First-principles data

CaCd₂PdPt (space group Cmcm, no. 63) by hybrid DFT (HSE06) → calculated bandgap 0.0 eV
AgAlS₂ (space group P3m1, no. 156), (112̄0)-plane biaxial strain: +1.5% by hybrid DFT (HSE06) → calculated bandgap 2.9 eV [observed: AgAlS2 (I-42d): band gap = 3.19 eV (the energy of the direct band-edge exciton, at 300 K, by thermoreflectance spectroscopy, on a single crystal)]
YSc₃Ag₄ (space group P4/mmm, no. 123) by hybrid DFT (HSE06) → calculated bandgap 0.0 eV
Lu₂SiO₅ (space group C2/c, no. 15) by hybrid DFT (HSE06) → calculated bandgap 6.4 eV [observed: Lu2SiO5 (monoclinic C2/c): optical gap = 6.19 eV (single crystal, 298 K, Ce-doped, (31-1) plate, linear extrapolation of absorption edge, optical transmission)]
CuV₂O₆ (space group P1̄, no. 2), +0.5% [001] uniaxial strain by SCAN+rVV10 → calculated bandgap 1.7 eV
ScInCO (space group R3̄m, no. 166) by hybrid DFT (HSE06) → calculated bandgap 0.6 eV
Ba₂AgP (space group R3m, no. 160) by AK13 → calculated bandgap 1.7 eV
ZnCd4SSe4 (space group Imm2), +3% shear strain between [100] and [010] by DD-RSH-CAM → calculated bandgap 1.7 eV
K₄ZnBiSb (space group R3m, no. 160) by DFT (LDA) → calculated bandgap 0.7 eV
LuCoC (space group P4₂/mmc, no. 131) by hybrid DFT (HSE06) → calculated bandgap 0.0 eV
CdZnSe₂ (space group R3m, no. 160), (0001)-plane biaxial strain: -2% by DFT (r2SCAN) → calculated bandgap 1.1 eV [observed: unstrained CdZnSe2 (alloy, F-43m): band gap = 2.1 eV (experimental value quoted from Adachi's 2009 compilation)]
ilmenite-type ZnTiO3 (space group R-3) by TASK → calculated bandgap 3.9 eV [observed: band gap = 3.1 eV]
ullmannite-type IrSbS by GW (G0W0@r2SCAN) → calculated bandgap 1.8 eV
GaAl₂BN₄ (space group I4̄, no. 82), (001)-plane biaxial strain: -1% by DD-RSH-CAM → calculated bandgap 5.1 eV
Ru₇Pt (space group P6̄m2, no. 187) by DFT (r2SCAN) → calculated bandgap 0.0 eV
SeOF₂ (space group Pca2₁, no. 29) by GW (G0W0@r2SCAN) → calculated bandgap 7.0 eV
Na2Ga2TeSe3 (space group C2) by DFT (r2SCAN) → calculated bandgap 2.3 eV
Hg₂Zn₂SeS₃ (space group C2, no. 5) by DFT (r2SCAN) → calculated bandgap 0.8 eV
MgZnSe₂ (space group R3m, no. 160), pressure: 3 GPa by DFT (r2SCAN) → calculated bandgap 2.4 eV
NbZn₆Sn (space group P4/mmm, no. 123) by HSEsol+SOC → calculated bandgap 0.0 eV
Pt₂CuAl (space group P4/mmm, no. 123) by r2SCAN+SOC → calculated bandgap 0.0 eV
In2GaAlAs4 (space group Pm) by HISS → calculated bandgap 1.3 eV
Cu₂In₂SnSb (space group P4̄m2, no. 115) by HISS → calculated bandgap 0.0 eV
Ti₄Co₂Al₅Ga (space group I4/mmm, no. 139) by DFT-PBEsol → calculated bandgap 0.0 eV
Mo₃As (space group Pm3̄n, no. 223), using the Nb₃As cell parameters by hybrid DFT (HSE06) → calculated bandgap 0.0 eV
Ni3In2Ag (space group P6/mmm) by DFT (r2SCAN) → calculated bandgap 0.0 eV
CsAuMgTe₂ (space group Cmme, no. 67) by RS-DDH → calculated bandgap 3.3 eV
D022 VPt₃ (space group I4/mmm, no. 139), -0.75% [110] uniaxial strain by hybrid DFT (HSE06) → calculated bandgap 0.0 eV
Au₃Cd (space group Pm3̄m, no. 221) by r2SCAN+rVV10+SOC → calculated bandgap 0.0 eV
MgRhGa (space group P-62m) by hybrid DFT (HSE06) → calculated bandgap 0.0 eV
Nb2Si (space group I4/mcm) by MS0 → calculated bandgap 0.0 eV
NiAs-type MgTe (space group P63/mmc), +3% shear strain between [1-100] and [11-20] by hybrid DFT (HSE06) → calculated bandgap 1.5 eV [observed: unstrained MgTe (zincblende, F-43m): band gap = 3.4 eV (direct, low temperature)]